First-principles data

## Ba2CaWO6 in Fm-3m
r²SCAN results
volume: 14.8 Å³/atom
measured: Ba2CaWO6 (I4/m): volume = 14.81 Å³/atom (diffraction)

## CaIn3 in Fm-3m
PET-OMAD-S (machine-learned potential) results
formation energy: -0.25 eV/atom

## Ba2SrH3O3Br3 in R3, +1% uniaxial strain parallel to [11-20]
optB88-vdW results
volume: 21.6 Å³/atom

## cotunnite (PbCl2) in Pnma, under an applied pressure of 2 GPa
PBEsol results
bulk modulus: 42 GPa
measured: PbCl2 (Pnma) at ambient pressure: bulk modulus = 34 GPa

## Fr2Ga2P2O in C2/m
r2SCANh results
computed band gap: 1.94 eV

## K4ZnSb2 in R-3m
AK13 results
mean electronic relative permittivity: 3.729
long-wavelength refractive index (mean over directions): 1.931

## WFe2ScN in P4/mmm
TM results
net magnetic moment: 0.00 μB/atom

## AgZnAsO4 in I-4
M06 results
computed band gap: 3.56 eV